Simulation summary

| compound | space group | system | method | volume [Å3/atom] | expt. |
|---|---|---|---|---|---|
| As₂Se₃ | No. 12 | - | PBE+D3(BJ) | 22.9 | volume 23.13 Å³/atom (diffraction) |
| Sn₆PAs₃ | No. 166 | - | PBEsol | 29.4 | - |
| In₃GaO₆ | No. 146 | uniaxial [0001] strain of -2.4% | PBE | 12.2 | - |
| Mg₄STe₃ | No. 115 | - | r2SCAN | 30.5 | - |